Calculated properties

At the PBE+D3 level, brannerite-type MgV2O6 in C2/m shows a volume of 11 Å3/atom. As measured, MgV2O6 (C2/m) has a volume of 11.28 Å³/atom (diffraction).

At the r²SCAN level, Bi2Fe4O9 in Pbam shows a cell parameter a of 8.010 Å, a b of 8.455 Å and a lattice constant c of 6.008 Å. Experimentally, it has a = 7.975, b = 8.441, c = 6.004 Å (orthorhombic Pbam, 200 K, neutron powder diffraction, on the paper's own axes).